Q: What does TASK give for KCaClBr2 in Cmcm?
A: The me* is 0.93 m_0.

Q: What does r2SCAN+D3(BJ)-ATM give for C6H6In2F2O4 in P-1?
A: The me* is 0.98 m_0.

Task: estimate the r2SCAN meta-GGA result for NaTlO in Pmmn.
Answer: me* 0.74 m_0

Task: estimate the AM05 result for Ca2NCl in R-3m.
Answer: me* 0.60 m_0

Q: What does rev-vdW-DF2 give for SnPt3S8 in C2/m (remark: doubtful)?
A: The me* is 0.45 m_0.

Q: What does r2SCAN+D3(BJ) give for C8H6N2O2Se4 in P-1 (+1.6% biaxial strain in (100), no Poisson relaxation) (remark: doubtful)?
A: The me* is 0.77 m_0.

Q: What does SCAN+rVV10 give for Al3N2P in Cmc21 (in the unit cell of Ga3N2P) (remark: doubtful)?
A: The me* is 0.40 m_0.

Q: What does DFT-LDA give for C20H14N2 in P-1 (at 1 GPa)?
A: The me* is 2.98 m_0.

Q: What does DFT-LDA give for Mg3HgZnS5 in R3m?
A: The me* is 0.17 m_0.

Task: estimate the rSCAN result for Ge2H12Al2N2 in P21/c.
Answer: me* 0.86 m_0

Q: What does r2SCAN+rVV10 give for C9H6CrO3 in P21/m?
A: The me* is 2.52 m_0.

Q: What does GGA-PBEsol give for Pb3ZrTi2O9 in Cmmm (at 6 GPa)?
A: The me* is 0.67 m_0.

Q: What does TM give for SnGeSTe in Pm (-1.5% uniaxial strain along [010])?
A: The me* is 0.31 m_0.

Task: estimate the GGA-PBEsol result for CsS3I in R3m (remark: doubtful).
Answer: me* 1.49 m_0

Experimentally, unstrained ZnS (P63mc) has an electron mass of 0.28 m_e (experimental value quoted from Madelung's 1992 compilation).
Task: estimate the PBEsol+D3(BJ) result for wurtzite ZnS (sheared by +2.4% between the [1-100] and [11-20] axes).
Answer: me* 0.16 m_0

Q: What does MGGAC give for ScCr2AlO6 in R3 (remark: doubtful)?
A: The me* is 2.10 m_0.

Task: estimate the rev-vdW-DF2 result for Se in Pnnm.
Answer: me* 0.35 m_0

Task: estimate the GGA-PBEsol result for Sr2BiTaO6 in C2/m (in the unit cell of Ba2BiTaO6).
Answer: me* 0.49 m_0

Task: estimate the r2SCAN meta-GGA result for Ag4InGaAl2S8 in Amm2.
Answer: me* 0.22 m_0

Task: estimate the HSE06+D3 result for C4H5BrClN3 in P-1 ((001)-plane biaxial strain: +4.5%).
Answer: me* 3.20 m_0

Q: What does r2SCAN meta-GGA give for SnC in P63mc?
A: The me* is 0.09 m_0.

Q: What does r2SCAN+D4 give for CO2 in Pbcn (at 4 GPa)?
A: The me* is 0.75 m_0.

Q: What does r2SCAN meta-GGA give for Ga3Al3P4Sb2 in P3m1 (remark: doubtful: the gap is so narrow that the bands may be inverted)?
A: The me* is 0.12 m_0.

In experiments on unstrained Si (phase not stated), the electron mass is 0.19 m_e (light electrons (smaller of two masses)).
Task: estimate the GFN1-xTB (tight binding) result for Si in C2/m ((010)-plane biaxial strain: +2.4%) (remark: doubtful).
Answer: me* 0.48 m_0

Q: What does GGA-PBEsol give for X2 phase Y2SiO5 ((001)-plane biaxial strain: +1%)?
A: The me* is 0.53 m_0.

Q: What does mBEEF give for BaHfAs2O8 in C2/m (remark: doubtful)?
A: The me* is 0.90 m_0.

Task: estimate the HISS result for CSe2 in P42/mnm (at a pressure of 2 GPa).
Answer: me* 0.66 m_0

Task: estimate the GGA-PBEsol result for KFeF6 in R-3 (remark: doubtful).
Answer: me* 5.47 m_0

Q: What does mBJ give for ordered Ga0.875Al0.125N in Cm (at a pressure of 6 GPa)?
A: The me* is 0.26 m_0.

Task: estimate the r2SCAN+rVV10 result for Sr3Mg2Cu2As4 in P-3m1.
Answer: me* 0.64 m_0

Q: What does r2SCAN meta-GGA give for AlBi3Mo4N12 in C2?
A: The me* is 0.99 m_0.

Q: What does r2SCAN+D3(BJ) give for C4H10N2O2 in Pnma (+1.6% biaxial strain in (100), no Poisson relaxation)?
A: The me* is 2.39 m_0.